First-principles data

According to DFT (r2SCAN), CaCo2P2 (I4/mmm) has a lattice constant a of 3.843 Å and a lattice constant c of 9.524 Å. Experiment gives it a = 3.858, c = 9.593 Å.
At the DFT (PBEsol) level, Ca2CuGe (Amm2, No. 38) shows a lattice constant a of 4.295 Å, a lattice constant b of 4.466 Å and a lattice constant c of 10.04 Å.
At the DFT (r2SCAN) level, B replacing C in Ti3C2Ge (P63/mmc, No. 194) (25% B-doped) shows a lattice constant a of 3.119 Å, a lattice constant c of 17.92 Å, a mean distance from the doped site to its 6 nearest neighbours of 2.199 Å and a change in volume per atom of 2.249 %.
According to DFT (PBEsol), Al substituting for Sc (site 3 of 3) in YSc5N6 (P-3m1) (1 in 15) has a lattice constant a of 3.197 Å, a lattice constant c of 15.66 Å, a mean distance from the doped site to its 6 nearest neighbours of 2.182 Å and a change in volume per atom of -1.199 %.
At the DFT (r2SCAN) level, Se replacing S in LaCuOS (lanthanum copper oxysulfide) (P4/nmm, No. 129) (1 in every 8 substituted) shows a lattice constant a of 3.989 Å, a lattice constant c of 8.560 Å, a mean distance from the doped site to its 4 nearest neighbours of 2.537 Å and a change in volume per atom of 1.012 %.
At the DFT (r2SCAN) level, GaAl2PAs2 (Cm, No. 8) shows a lattice constant a of 13.14 Å, a lattice constant b of 3.964 Å and a lattice constant c of 5.603 Å.
According to DFT (PBE), B substituting for C (site 3 of 5) in SnSi4C5 (P3m1) (1 in 15) has a lattice constant a of 3.206 Å, a lattice constant c of 13.22 Å, a mean distance from the doped site to its 4 nearest neighbours of 1.977 Å and a change in volume per atom of 1.385 %.
According to DFT (PBEsol), Ga replacing Zn (site 2 of 5) in HgZn5SeTe5 (P3m1, No. 156) (1 in every 15 substituted) has a lattice constant a of 4.300 Å, a lattice constant c of 21.18 Å, a mean distance from the doped site to its 4 nearest neighbours of 2.700 Å and a change in volume per atom of 0.973 %.
According to DFT (PBEsol), As substituting for Sn in SnC (Pnnm) (12.5% As) has a lattice constant a of 5.848 Å, a lattice constant b of 6.198 Å, a lattice constant c of 3.507 Å, a mean distance from the doped site to its 3 nearest neighbours of 2.124 Å and a change in volume per atom of -1.958 %.
At the DFT (PBEsol) level, Ge2SiN4 (Fd-3m) shows a lattice constant a of 8.072 Å.
According to DFT (PBEsol), RhNiAs (P4/nmm) has a lattice constant a of 3.558 Å, a lattice constant c of 6.112 Å, a density of 10.15 g/cm³, a mean distance to the nearest neighbour of 2.356 Å and a shortest distance between two atoms of 2.353 Å. In experiments on it, a = 3.55, c = 6.157 Å (powder X-ray diffraction) and the density is 10.09 g/cm³ (zaccariniite, Cu2Sb type, synthetic, directly measured).
According to DFT (PBEsol), A15 Mo3Si (Pm-3n) has a lattice constant a of 4.863 Å. Measurements on Mo3Si (Pm-3n) find a = 4.893 Å (Cr3Si type).